First-principles data

Formula, Symmetry, System, Functional, Remark, Result, experiment
orthorhombic Al1 O4 Pt1, #47, -, DFT (r2SCAN), -, a-axis length 3.034 angstrom; unit cell dimension b 6.303 angstrom; c lattice constant 6.308 angstrom; D_calc 7.875 g/cm3; nearest-neighbor distance averaged over all atoms 1.917 angstrom; mean nearest-neighbour (NN) distance of platinum for a coordination number of 6 1.956 angstrom, -
CaSnO3, R-3, "(11-20) surface, 11.0 Å film", SCAN+rVV10, doubtful: it includes the strain energy of another functional's geometry, surface energy σ 1.5 J m-2, -
tetragonal Al2 Ca1 Se4, #97, "(100)-oriented surface, 7.4 Å thin film", hybrid DFT (HSE06), -, electron affinity χ 3.0 eV, -
monoclinic Ca1 Cu1 Te3 Y1, #11, -, DFT-PBEsol, -, isotropic shear modulus μ (Hill approximation) 16.65 GPa; polycrystalline Young's modulus (Hill) 43.94 GPa; Hill-averaged Poisson ratio 0.320; longitudinal sound speed in the polycrystalline material 3.331 km/s; polycrystalline shear wave velocity 1.715 km/s, -
Ba3LaRuZnO8, Amm2, -, DFT (r2SCAN), -, computed bandgap energy 1.3 eV, -
tetragonal Ag1 Ga1 In1 Na1 Te4, #82, -, PBEsol0, doubtful: it includes the strain energy of another functional's geometry, enthalpy of mixing ΔH_mix from the I-42m end members NaAgIn2Te4 and NaAgGa2Te4 -1.816 meV/atom, -
orthorhombic Cu1 O3 Si1, #51, -, optB88-vdW, not the ground state, computed largest Eg near the Fermi energy 1.730 eV; computed HOMO-LUMO gap 0.360 eV, "Cu1 O3 Si1 (dehydrated dioptase, R-3): band gap = 3.52 eV (powder, 300 K, UV-VIS reflectance)"
trigonal Co2 Hf3 Zn3, #157, "Fe_Co defect, 1 out of 6", DFT (r2SCAN), -, DOS near EF (about ±0.4 eV) 0.653 states/eV per atom, -
rhombohedral As2 Ge1 Te4, #166, "Ir_Ge defect, 1 out of 4", rVV10, doubtful, energy of substitution 0.6 eV, -
Ga1 Hg1 I1 Te1, -, "Zn_Ga defect in a sheet, 1 out of 9", hybrid DFT (HSE06), -, computed largest Eg near the Fermi energy 1.272 eV; computed HOMO-LUMO gap 0.575 eV; total spin moment per cell 1 Bohr magnetons; maximum spin magnetic moment on a single atom 0.198 Bohr magnetons, -
chalcopyrite ZnGeAs2, I-42d, "In substituting for Ge, 1 in 10", DFT (LDA), doubtful: it includes the strain energy of another functional's geometry, energy of substitution 0.1 eV, -
Mg3Y3IrCuZn, P3, "neutral Ir-on-Mg antisite, 27-atom cell, from the pure elements", PET-MAD-S 1.6 (machine-learned potential), -, formation enthalpy -0.5 eV, -
MgCd3SeSTe2, Cm, -, DFT-PBEsol, -, longitudinal sound speed in the polycrystalline material 3.597 km/s; polycrystalline shear wave velocity 1.697 km/s; θD^el 183.9 K, -
rhombohedral F6 Ga1 Nb1, #148, "Zr_Nb defect, 1 out of 4", mBEEF, doubtful, total spin moment per cell 1 Bohr magnetons, -
tetragonal Co1 Si1 Zr1, #129, -, DFT (LDA), -, DOS near EF (about ±0.2 eV) 0.887 states/eV per atom, -
FePt3Ga, C2/c, "(100) surface, 4.4 Å film", HISS, -, computed bandgap energy 0.0 eV, -
TiNb4C4, I4/m, "(001) surface, 8.9 Å film", DFT-PBEsol, -, work function φ 3.9 eV, -
YSc3In2N6, P-3m1, "neutral In vacancy, 36-atom cell, from the pure elements", r²SCAN+D3(BJ)-ATM, -, formation enthalpy 5.9 eV, -
orthorhombic Au1 Ba1 Ga2 Mg1, #44, "(100)-oriented surface, 6.7 Å thin film", hybrid DFT (HSE06), doubtful: it includes the strain energy of another functional's geometry, surface energy σ 0.8 J m-2, -
MnO2, Fd-3m, "Sb substituting for Mn, 1 in 8", r²SCAN+rVV10, not the ground state, total spin moment per cell 20 Bohr magnetons; maximum spin magnetic moment on a single atom 2.594 Bohr magnetons, -
Ga5N2As2Sb, R3m, -, DFT (r2SCAN), -, a-axis length 3.734 angstrom; c lattice constant 47.20 angstrom, -
tetragonal La4 Mg3 Y1, #123, -, BEEF-vdW, -, DOS near EF (about ±0.4 eV) 1.293 states/eV per atom, -
monoclinic Hf3 O8 Zr1, #6, "N_O defect (site 2 of 8), 1 out of 16", DFT (r2SCAN), -, energy of substitution 5.2 eV, -
MgPd6Ag5, C2/m, "neutral Ag vacancy (site 1 of 3), 36-atom cell", rev-vdW-DF2, -, DOS near EF (about ±0.4 eV) 0.549 states/eV per atom, -
rhombohedral Cu1 Ge1 P1 S1, #160, -, DFT (r2SCAN), -, ΔHf -0.3 eV/atom, -
tetragonal Br2 Cl4 Cs1 Nb1 Rb1, #119, -, vdW-DF-cx, -, DOS near EF (about ±0.4 eV) 0.767 states/eV per atom; isotropic shear modulus μ (Hill approximation) 10.85 GPa; polycrystalline Young's modulus (Hill) 27.37 GPa; enthalpy of mixing ΔH_mix from the I4/mmm end members Rb2NbCl4Br2 and Cs2NbCl4Br2 1.802 meV/atom; Hill-averaged Poisson ratio 0.262; longitudinal sound speed in the polycrystalline material 2.928 km/s, -
1T-TiS2, P-3m1, "Co substituting for Ti, 1 in 9", SevenNet-0 (machine-learned potential), doubtful: it includes the strain energy of another functional's geometry, energy of substitution 3.3 eV, -
Cd6ZnSTe6, P1, -, hybrid DFT (HSE06), -, computed largest Eg near the Fermi energy 1.473 eV; computed HOMO-LUMO gap 1.473 eV, -
hexagonal Ag1 Al2 Pt1 Ti2, #187, "(11-20)-oriented surface, 8.8 Å thin film", DFT (r2SCAN), -, DOS near EF (about ±0.2 eV) 0.924 states/eV per atom, -
triclinic Ge6 S1 Te5, #1, "As_Te defect (site 4 of 5), 1 out of 10", DFT (LDA), doubtful: it includes the strain energy of another functional's geometry, energy of substitution 0.5 eV, -
Fe2PtNi, R-3m, "(11-20) surface, 7.8 Å film", hybrid DFT (HSE06), -, DOS near EF (about ±0.2 eV) 0.265 states/eV per atom; spin polarisation in the vicinity of the Fermi level 18.88 %; maximum spin magnetic moment on a single atom 3.354 Bohr magnetons, -
tetragonal In1 Pu1, #123, -, HISS, -, DOS near EF (about ±0.2 eV) 0.454 states/eV per atom; spin polarisation in the vicinity of the Fermi level 39.15 %; maximum spin magnetic moment on a single atom 5.154 Bohr magnetons, -